Compound  Space group  Theory  Volume [Å³ per atom]  lab value
Sr2CuGaO3S  P4/nmm  PBEsol  14.4  -
barium silver iodide BaAgI3  C2/m  PBEsol  39.0  -
Sr6Pt2Au  P-31m  PBEsol  37.3  -
NbAg3  Fm-3m  PBEsol  16.8  -
vanadium cobalt nickel silicide V3CoNi2Si3  P3m1  MACE-MPA-0 (machine-learned potential)  13.8  -
InBiSe2  R-3m  PBEsol  27.3  -
Mn4Rh4CoIr3Si4  P-43m  r2SCAN  13.0  -
palladium tin selenide PdSnSe2  R-3m  PET-OMat-S (machine-learned potential)  22.1  -
CrAlB  P2/m  PBEsol  11.3  -
rhombohedral perovskite lanthanum gallate  -  r2SCAN+D3(BJ)-ATM  11.7  volume 11.91 Å³/atom (diffraction)
NbVMo2Se6Te2  Imm2  r2SCAN+D3(BJ)  22.4  -
In3AlGaPAs4  C2  PBEsol  25.4  -
In2Ga2Al3N7  Cm  PBEsol  12.0  -
ordered Hf2.5Ti0.5Rh2  P4/mmm  PBEsol  17.2  -
Ac4Cd4As3PO4  I4mm  PBEsol  21.1  -
Hf2FeCo3Ni3  P1  MACE-MPA-0 (machine-learned potential)  13.0  -